| Formula | Space group | Case | expt. | Theory | Result |
|---|---|---|---|---|---|
| Ba2GaH6(BH4) | R3m | - | - | at 0 K, PBE | maximum rij^S 3.56 pm/V; max. n³r^S 38.6 pm/V; largest clamped electro-optic figure of merit n³r/ε with ε along the field 1.82 pm/V |
| La4Si3 | C2/c | - | - | r2SCAN | density ρ 5.29 g/cm^3; E_compound − E_competing phases 156 meV per atom; crystal binding energy relative to isolated atoms 4.86 eV atom⁻¹; D(EF) 0.76 per eV per atom |
| NaNbWO6 | R3 | - | - | r2SCAN | static k value 41.2 |
| SrGa2Sn2 | I4/mmm | - | - | r2SCAN | cell volume per atom 25.9 Å³/atom |
| α-ZrNI | - | - | - | HSE06+D3 | formation energy from the elements -1.58 eV atom⁻¹ |
| Ra2SrCl6 | Immm | - | - | HSE06 | theoretical VBM–CBM gap 6.46 eV |
| Cs2SnGeBr6 | P2_1/m | - | Cs2SnGeBr6 (alloy, Pm-3m): band gap = 1.9 eV (diffuse reflectance) | DD-r2SCANH with spin-orbit coupling | theoretical VBM–CBM gap 5.02 eV |
| CaNiBi | F-43m | - | - | r2SCAN | formation energy from the elements -0.42 eV atom⁻¹ |
| RbIn4BrCl4 | P4 | - | - | r2SCAN+rVV10 | density ρ 4.41 g/cm^3; E_compound − E_competing phases 68 meV per atom; crystal binding energy relative to isolated atoms 2.98 eV atom⁻¹ |
| RbNaZn2Bi2 | P-3m1 | - | - | r2SCAN | formation energy from the elements -0.33 eV atom⁻¹ |
| cotunnite-type ThS2 | - | - | - | HSE06 | net spin moment 0.00 Bohr magnetons per atom |
| PaHfPt4 | I4mm | - | - | r2SCAN | cell volume per atom 18.6 Å³/atom |
| Rb2H2TeSe | C2/m | - | - | DD-RSH-CAM with spin-orbit coupling | theoretical VBM–CBM gap 4.17 eV |
| NaCoC4O4 | P-43m | - | - | r2SCAN | optical permittivity ε_opt 2.19; lowest zone-center optical phonon frequency 3 1/cm; highest phonon frequency at Γ with the non-analytical term correction 2045 1/cm |
| AgBiF4 | I4_1/amd | - | - | HSE06 | theoretical lowest direct bandgap 4.84 eV |
| TlAgSe | Pnma | - | - | HSE06 with spin-orbit coupling | Eg,dir − Eg (HSE06+SOC) 0.10 eV; decrease in the HSE06 bandgap on including SOC 0.15 eV |
| CaY2C6 | C2/m | compare: mixture | - | RPBE | volume V from the Hammer–Hansen–Nørskov functional (RPBE) 14.86 Å³/atom; RPBE formation energy -0.125 eV atom⁻¹ |
| Sc3BC2 | P4/mmm | - | - | r2SCAN | cell volume per atom 13.7 Å³/atom |
| KSr2Ca2Ta3S12 | I-42d | - | - | r2SCAN with independent particles and HSE06's gap, at 589 nm | refractive-index anisotropy Δn at 589 nm (when below the direct energy gap) 0.051; n at 589 nm (for ħω < direct Eg) 2.29 |
| TlScTe2 | R-3m | - | - | HSE06 | theoretical lowest direct bandgap 1.08 eV; theoretical electronic band gap Eg with SOC included 0.35 eV |
| NaAl2Ge | Cmcm | - | - | r2SCAN | formation energy from the elements -0.11 eV atom⁻¹ |
| LiMgAgSn | F-43m | - | - | r2SCAN, from the optical spectrum | intraband plasma energy ħω_p 4.37 eV |
| Ba2NiIrI | P-6m2 | - | - | r2SCAN+rVV10 | formation energy from the elements -0.80 eV atom⁻¹ |
| BaGaSi | P-6m2 | - | - | r2SCAN+rVV10 | density ρ 4.93 g/cm^3; E_compound − E_competing phases -9 meV per atom; crystal binding energy relative to isolated atoms 3.93 eV atom⁻¹; D(EF) 0.40 per eV per atom |